| Compound | Symmetry | System | Functional | Remark | Result | experimental value |
|---|---|---|---|---|---|---|
| lithium niobite (NbLiO2) | - | - | HSE | - | computed largest spacing between adjacent energy levels near the Fermi level 2.514 eV; computed energy separation between the highest filled and lowest empty states 2.382 eV | - |
| ordered Ga2Sn0.5Si0.5O5 | #38 | N dopant on an O site (site 2 of 6), doped with 3.33% nitrogen | HSE06@PBE | doubtful | computed largest spacing between adjacent energy levels near the Fermi level 2.523 eV | - |
| Sc2O3 | C2/m | - | HSE | - | computed largest spacing between adjacent energy levels near the Fermi level 5.550 eV; computed energy separation between the highest filled and lowest empty states 5.550 eV | Sc2O3 (Ia-3): band gap 6.3 eV |
| BaZrO3 | I4/mcm | La substituting for Zr, 1 in 6 | HSE | - | computed largest spacing between adjacent energy levels near the Fermi level 4.322 eV; computed energy separation between the highest filled and lowest empty states 0.000 eV; net spin magnetisation per cell 1 Bohr magnetons; maximum local spin moment 0.243 Bohr magnetons | undoped BaZrO3 (cubic perovskite, Pm-3m): band gap 5.3 eV |
| AlCuK4F8 | #12 | O dopant on a F site (site 5 of 5), doped with 12.5% oxygen | GGA-PBEsol | doubtful | computed largest spacing between adjacent energy levels near the Fermi level 2.887 eV | - |
| Ga2InPAs2 | #156 | Si dopant on a Ga site (next to 1 As and 3 P), 1 in every 8 substituted | HSE | - | computed largest spacing between adjacent energy levels near the Fermi level 0.225 eV; computed energy separation between the highest filled and lowest empty states 0.000 eV | - |
| 4H-SiC | - | B dopant on a C site (site 2 of 2), 1 in every 16 substituted | PBEsol+D3 | - | computed largest spacing between adjacent energy levels near the Fermi level 1.401 eV; computed energy separation between the highest filled and lowest empty states 0.000 eV | undoped SiC (4H, P63mc): band gap 3.1 eV (298 K) |
| GeBiSbTe4 | - | As dopant on a Te site (next to 3 Bi and 3 Sb) in a sheet, doped with 25% arsenic | HSE | - | computed largest spacing between adjacent energy levels near the Fermi level 0.789 eV; computed energy separation between the highest filled and lowest empty states 0.000 eV | - |
| Si6ON7 | P1 | middle pair | HSE06@PBE | - | computed largest spacing between adjacent energy levels near the Fermi level 2.756 eV; computed energy separation between the highest filled and lowest empty states 2.756 eV | - |
| Mo4S3Se5 | P3m1 | W substituting for Mo (site 1 of 4), 1 in 12 | HSE06@PBE | - | computed largest spacing between adjacent energy levels near the Fermi level 0.729 eV; computed energy separation between the highest filled and lowest empty states 0.729 eV | - |
| PbTiO3 | Cmm2 | In substituting for Pb, under +1% of biaxial strain in the (110) plane, 25% In | HSE | doubtful | computed largest spacing between adjacent energy levels near the Fermi level 1.165 eV | - |
| 4H-ZnS | - | In dopant on a Zn site (site 2 of 2), doped with 6.25% indium | RPBE | doubtful: the moment doesn't fit the electron count, so bands are partly filled on this k-mesh | computed largest spacing between adjacent energy levels near the Fermi level 1.618 eV; computed energy separation between the highest filled and lowest empty states 0.000 eV | undoped ZnS (4H, P63mc): band gap 3.85 eV |
| SnSi2Ge3 | #119 | C dopant on a Ge site (next to 4 Si), doped with 6.67% carbon | HSE06@PBE | - | computed largest spacing between adjacent energy levels near the Fermi level 0.752 eV; computed energy separation between the highest filled and lowest empty states 0.752 eV | - |
| rocksalt KCl | - | O dopant on a Cl site, 1 in every 16 substituted | GGA-PBEsol | - | computed largest spacing between adjacent energy levels near the Fermi level 3.959 eV; computed energy separation between the highest filled and lowest empty states 0.000 eV | undoped KCl (NaCl type, Fm-3m): band gap 8.5 eV |
| ordered InP0.5As0.5 | #115 | - | HSE06@PBE | - | computed largest spacing between adjacent energy levels near the Fermi level 0.750 eV; computed energy separation between the highest filled and lowest empty states 0.750 eV | - |
| InAlSb2 | R3m | Ge substituting for Sb (next to 3 Al and 1 In), 1 in 14 | mBJ | - | computed largest spacing between adjacent energy levels near the Fermi level 1.039 eV; computed energy separation between the highest filled and lowest empty states 0.000 eV | - |